## Zn4SSe2Te (I-4, tetragonal), +2.25% uniaxial deformation along [100]
PET-OMAD-S (machine-learned potential) results
E(ε) − E(0): 1.706 meV atom⁻¹
stress along the uniaxial loading direction (positive for tension): 1.103 GPa

## LiVS2 (C2/m, monoclinic)
DFT-PBEsol results
volume: 14.8 A^3/atom
measured: LiVS2 (P-3m1): volume = 15.19 Å³/atom (diffraction)

## BeNi (Pm-3m), +0.8% biaxial strain in the (001) plane
DFT-PBE results
calculated VBM–CBM gap: 0.00 eV

## ScZnAlO4 (R3m), +2% biaxial strain in the (0001) plane, other dimensions held
hybrid DFT (HSE06) results
calculated smallest direct gap: 4.939 eV